First-principles data

compound & space group & case & functional & result & lab value \\
\hline
cubic VIrPb & F$\bar{4}$3m & - & MN12-SX & calculated E$_{g}$^dir 1.523 eV & - \\
SrZn2P2 & I4/mmm & - & DFT-HSE06 & calculated E$_{g}$^dir 1.365 eV & SrZn2P2 (P-3m1): smallest direct gap 1.89 eV (powder, diffuse reflectance) \\
monoclinic Rb$_{4}$HCl$_{2}$Br & P2/m & -1% axial strain in the [100] direction & evGW@r2SCAN & calculated E$_{g}$^dir 7.175 eV & - \\
tetragonal LaNaOS & P4/nmm & - & DD-RSH-CAM+SOC & calculated E$_{g}$^dir 4.877 eV & - \\
orthorhombic Hg$_{3}$S$_{2}$Se & Cmc2$_{1}$ & - & HSEsol & calculated E$_{g}$^dir 0.170 eV & - \\
hexagonal W$_{3}$Se$_{2}$Te$_{4}$ & P$\bar{6}$m2 & - & DFT-HSE06 & calculated E$_{g}$^dir 0.630 eV & - \\
α-SnO & P4/nmm & - & HSEsol & calculated E$_{g}$^dir 2.556 eV & smallest direct gap 2.5 eV \\
triclinic Rb$_{2}$InBiIBr$_{5}$ & P1 & - & DD-r2SCANH+SOC & calculated E$_{g}$^dir 1.036 eV & - \\
SiGe5P8 & Cc & - & DFT-HSE06 & calculated E$_{g}$^dir 0.880 eV & - \\
rhombohedral KBiTe$_{2}$ & R3m & - & RS-DDH+SOC & calculated E$_{g}$^dir 1.034 eV & - \\
BeZn3Te4 & P3m1 & - & MGGAC & calculated E$_{g}$^dir 2.855 eV & - \\
SiSn & I212121 & - & DFT-HSE06 & calculated E$_{g}$^dir 0.787 eV & - \\
cubic Mg$_{4}$TeSe$_{3}$ & Pm$\bar{3}$m & (111) biaxial strain, ε = +1% & DFT-HSE06 & calculated E$_{g}$^dir 1.887 eV; strain energy 1.748 meV per atom; mean biaxial stress (tension positive) 1.258 GPa & - \\
tetragonal HfGeO$_{4}$ & I4$_{1}$/a & (001) biaxial strain, ε = +1.2% & AM05 & calculated E$_{g}$^dir 3.833 eV & - \\
tetragonal MgCd$_{2}$ZnS$_{4}$ & P$\bar{4}$2m & - & revM11 & calculated E$_{g}$^dir 7.563 eV & - \\
AgZnCl3 & Cmc21 & - & RS-DDH & calculated E$_{g}$^dir 5.014 eV & - \\